Simulation summary

Calculations on BiLiBa [P6_3/mmc] with MACE-MPA-0 (machine-learned potential) yield a mean atomic volume of 33.4 Å³ per atom. In experiments on InN (P63mc), the volume is 15.39 Å³/atom (diffraction). With DFT-PBEsol, we obtain for wurtzite InN a mean atomic volume of 15.5 Å³ per atom. Calculations on Na2BeGeS4 [I-4] with PET-OMat-S (machine-learned potential) yield a mean atomic volume of 21.3 Å³ per atom. With DFT-PBEsol, we obtain for Cd2Zn2SeTe3 [Amm2] a mean atomic volume of 29.5 Å³ per atom. Calculations on Ti2Se3 [R-3m] (+2% uniaxial strain along [11-20]) with rVV10 yield a mean atomic volume of 21.4 Å³ per atom. In the lab, unstrained Ca5Au2 (C2/c) shows a volume of 31.50 Å³/atom (diffraction). Calculations on Ca5Au2 [C2/c] (-1.2% uniaxial strain along [010]) with PET-OMAD-S (machine-learned potential) yield a mean atomic volume of 30.3 Å³ per atom. Calculations on AlCuIrNb [F-43m] with PET-OMAD-S (machine-learned potential) yield a mean atomic volume of 14.5 Å³ per atom. With DFT (r2SCAN), we obtain for InAlPd2Ta2 [P-4m2] a mean atomic volume of 18.9 Å³ per atom. Calculations on Au2Ba4AsP [P2/m] with DFT (r2SCAN) yield a mean atomic volume of 37.3 Å³ per atom. As measured, Se (P21/c) has a volume of 30.28 Å³/atom (diffraction). Calculations on Se [R-3m] with r2SCAN+D3(BJ) yield a mean atomic volume of 26.1 Å³ per atom. As measured, C3H6N8 (P-1) has a volume of 8.57 Å³/atom (150 K, diffraction). With r2SCAN+D3(BJ), we obtain for C3H6N8 [P-1] a mean atomic volume of 8.3 Å³ per atom. Calculations on Y3AgPd2Si2Ge [Amm2] (+1% uniaxial strain along [100]) with DFT (r2SCAN) yield a mean atomic volume of 19.4 Å³ per atom.